Calculated properties

- CdSiO3 [P21/c], -2% uniaxial strain along [010]: PBEsol+D3 (remark: doubtful) hole effective mass (harmonic mean over directions) 4.544 m_0
- CdPbS<sub>4</sub>Tl<sub>2</sub> [I-42m, no. 121]: revPBE0 calculated energy gap 1.99 eV
- CuPdPtRu [F-43m, no. 216], in the FePtPdCu lattice: SCAN+rVV10 magnetic moment per atom 0.66 μB per atom
- Mn<sub>5</sub>Ti<sub>4</sub>W [P4/mmm, no. 123]: DFT-r2SCAN (remark: doubtful) lowest q = 0 optical phonon frequency ν<sub>opt</sub> (minus sign if imaginary) 58.86 1/cm
- Al<sub>6</sub>Ru<sub>2</sub>W [Fmmm, no. 69]: MS0 cell volume per atom 14.3 Å3/atom
- STe<sub>5</sub>Zn<sub>6</sub> [P3m1, no. 156]: DFT-PBEsol median photon energy of the optical transitions 4.364 eV
- C<sub>14</sub>H<sub>12</sub>O<sub>8</sub>S<sub>4</sub> [P-1, no. 2], under biaxial strain of +2% in the (001) plane: r²SCAN+D3(BJ) cell volume per atom 11.4 Å3/atom [observed: unstrained C14H12O8S4 (P-1): volume 11.43 Å³/atom (100 K, diffraction)]
- BaZn2O3 [Immm]: DFT-PBEsol ε(0) 26.8
- lithium hexafluoromolybdate(IV) [P312, no. 149], (0001) in-plane biaxial strain of -1.5%, no out-of-plane cell relaxation: WC magnetic moment per atom 0.22 μB per atom
- VPdPt [Fmm2]: DFT-PBEsol enthalpy of formation -0.46 eV atom⁻¹
- Al<sub>2</sub>AsGa<sub>2</sub>N<sub>2</sub>P [Amm2, no. 38], Amm2 chemical order, 67% hetero-pairs: TPSS (remark: doubtful: it includes the strain energy of another functional's geometry) energy relative to the ordered Cm structure -3.426 meV per atom
- Li<sub>2</sub>Rb<sub>2</sub>SeTe [P4mm, no. 99]: DFT-r2SCAN effective mass of electrons 0.28 m_0
- post-aragonite strontium carbonate: DFT-PBEsol (remark: without LO-TO splitting) maximum zone-center phonon frequency (no LO-TO splitting) 1471 1/cm [observed: SrCO3 (Pnma): highest zone-centre phonon 1546 cm⁻¹ (298 K, Raman spectroscopy)]
- Ce<sub>4</sub>GeIn<sub>2</sub>Pt<sub>3</sub> [Amm2, no. 38]: DFT-HSE06 calculated energy gap 0.00 eV
- Pd<sub>3</sub>Rh<sub>2</sub> [R-3m, no. 166], at a pressure of 2 GPa: DFT-r2SCAN cell volume per atom 14.4 Å3/atom
- Ga<sub>2</sub>PdSc<sub>2</sub> [P4/mbm, no. 127]: SCAN calculated energy gap 0.00 eV
- Zr4Pd5In [P4/mmm], +1% uniaxial strain along [110]: DFT-PBEsol N(E) within ~0.2 eV of E<sub>F</sub> 0.911 states/eV per atom, strain energy 0.294 meV per atom, σ<sub>uniaxial</sub> (tensile > 0) 0.681 GPa
- vanadium(IV) telluride [Pnnm, no. 58]: DFT-HSE06 (remark: not the ground state) magnetic moment per atom 0.00 μB per atom
- InPS<sub>2</sub>Se<sub>2</sub> [P1, no. 1]: DFT-r2SCAN enthalpy of formation -0.44 eV atom⁻¹
- C<sub>2</sub>La<sub>2</sub>Ni<sub>2</sub>SiSn [P4mm, no. 99]: PET-OMat-S (machine-learned potential) enthalpy of formation -0.29 eV atom⁻¹
- InMg<sub>3</sub>Te<sub>4</sub> [Cmmm, no. 65]: DFT-r2SCAN enthalpy of formation -0.80 eV atom⁻¹
- Al<sub>2</sub>B<sub>2</sub>GaN<sub>5</sub> [I-4m2, no. 119]: PET-OMat-S+D3(BJ) (machine-learned potential) C<sub>44</sub> 177.7 GPa, Poisson's ratio (Voigt–Reuss–Hill average) 0.232, Vickers hardness H<sub>V</sub> from an empirical formula 24.01 GPa, polycrystalline longitudinal elastic wave velocity v<sub>l</sub> 10.50 km/s, S-wave velocity of the polycrystalline material 6.200 km/s, Debye characteristic temperature from elastic data 996.4 K
- HfPdAuAl [F-43m]: DFT-HSE06 cell volume per atom 17.1 Å3/atom
- palladium, under biaxial strain of -1.5% in the (111) plane: PET-MAD-S 1.6 (machine-learned potential) strain energy 6.034 meV per atom, direction-averaged in-plane stress σ<sub>ip</sub> (positive for tension) -4.658 GPa
- CCrNTi<sub>3</sub> [Amm2, no. 38], ↑↑↓: DFT-HSE06 magnetic moment per atom 0.04 μB per atom
- As<sub>3</sub>Ge<sub>2</sub>Mg<sub>2</sub>P [C2, no. 5]: DFT-r2SCAN cell volume per atom 23.9 Å3/atom
- C15 TaCo2 [Fd-3m]: PBEsol+DMFT largest paramagnetic-state d-shell local moment at long times 0.268 μ_B, largest instantaneous d-electron local moment 1.499 μ_B, quasiparticle mass enhancement 1.407
- IrSe<sub>4</sub>V [C2/m, no. 12]: DFT-HSE06 calculated energy gap 0.00 eV
- Eu<sub>3</sub>SeSnTe<sub>3</sub> [R3m, no. 160]: MACE-MPA-0 (machine-learned potential) enthalpy of formation -1.39 eV atom⁻¹
- ordered Hg<sub>0.6</sub>Zn<sub>0.4</sub>S [R3m, no. 160], under biaxial strain of +2% in the (11-20) plane: DFT-r2SCAN cell volume per atom 23.8 Å3/atom
- GaInLi<sub>2</sub>Se<sub>4</sub> [I-42m, no. 121]: DFT-HSE06 (remark: doubtful: it relaxed to a cell whose proportions differ from the given one's by over 8%) cell volume per atom 26.9 Å3/atom
- AlAs<sub>4</sub>Ga<sub>5</sub>N<sub>2</sub> [P3m1, no. 156]: DFT-r2SCAN enthalpy of formation -0.25 eV atom⁻¹